DFT results

- Pd2NiZn (Pmm2): LDA near-Fermi-level density of states (DOS, window half-width ≈ 0.2 eV) 0.950 states/eV per atom, Fermi velocity averaged over the Fermi surface 2.671 10⁵ m/s, spin polarization ratio near the Fermi energy -24.64 %, largest single-site spin moment (m_max) 0.238 μB
- Au3Cd (Fm-3m): r²SCAN near-Fermi-level density of states (DOS, window half-width ≈ 0.2 eV) 0.265 states/eV per atom, Fermi velocity averaged over the Fermi surface 14.59 10⁵ m/s
- Ni2In3 (P-3m1): GGA-PBE near-Fermi-level density of states (DOS, window half-width ≈ 0.2 eV) 0.357 states/eV per atom
- Ba2NbSnO6 (P4/mmm): revTPSS (remark: doubtful) near-Fermi-level density of states (DOS, window half-width ≈ 0.2 eV) 0.127 states/eV per atom
- VMoSeTe3, sheet, +1.2% biaxial strain in its plane: GGA-PBE near-Fermi-level density of states (DOS, window half-width ≈ 0.2 eV) 0.477 states/eV per atom, spin polarization ratio near the Fermi energy -27.32 %, largest single-site spin moment (m_max) 0.741 μB
- SrCr2As2 (I4/mmm), +3.6% uniaxial strain along [001]: r²SCAN (remark: doubtful: it relaxed to a cell whose proportions differ from the given one's by over 8%) near-Fermi-level density of states (DOS, window half-width ≈ 0.2 eV) 0.689 states/eV per atom, largest single-site spin moment (m_max) 3.390 μB, strain energy 0.642 meV atom⁻¹, longitudinal stress in uniaxial tension (+) or compression (−) 0.271 GPa; vs expt.: unstrained SrCr2As2 (I4/mmm): ordered moment 1.9 μB (polycrystal, for Cr, 12 K, neutron powder diffraction)
- V2H (C2/m), +1% biaxial strain in the (001) plane: PBE+rVV10L near-Fermi-level density of states (DOS, window half-width ≈ 0.2 eV) 0.694 states/eV per atom, Fermi velocity averaged over the Fermi surface 3.494 10⁵ m/s
- ScTiN2 (Pmmn): r²SCAN near-Fermi-level density of states (DOS, window half-width ≈ 0.2 eV) 0.307 states/eV per atom